Simulation summary

Ta2WMoSi8 [Cmm2], (010)-oriented surface, 4.0 Å film by r2SCAN → density of electronic states g(E) within roughly 0.2 eV on either side of the Fermi level 0.828 states/eV per atom
B1 NaBr, (110)-oriented surface, 12.6 Å film by PBEsol → computed Eg^dir 3.645 eV [measured: bulk NaBr (Fm-3m): band gap = 7.1 eV]
PdAu2Cu5 [P4/mmm], Mg substituting for Au (next to 8 Cu and 4 Pd), 1 in 8 by PBE → substitutional energy -0.69 eV
Zn2InGa3Te8 [C2] by PBEsol → formation enthalpy -0.32 eV per atom
Ti [Fm-3m], neutral B interstitial, 27-atom cell, from the pure elements by PET-OMAD-S (machine-learned potential) → defect formation enthalpy ΔHf -0.25 eV
ordered Sn0.5Ge0.5Se [Pmc2_1], free-standing 2D crystal, 1 layer by rSCAN → computed Eg^dir 1.416 eV
ZnTe by PBE → average volume per atom 29.5 Å3/atom [measured: volume = 28.08 Å³/atom (diffraction)]
L10 AgPd [P4/mmm] by PBE+SOC → computed VBM–CBM gap 0.00 eV
V2CAs MAX phase by PBEsol → average volume per atom 11.5 Å3/atom
GaAlNAs [P3m1], (11-20) surface, 9.0 Å film by PBE → electron affinity (EA) 4.62 eV
ScB3O6 [C2], Mg-on-Sc substitution, 1 in 4 by PBE → substitutional energy 4.33 eV
Cd2ZnS2Se [I-4m2], (100)-oriented surface, 4.1 Å film by HSE06@PBE → electron affinity (EA) 3.36 eV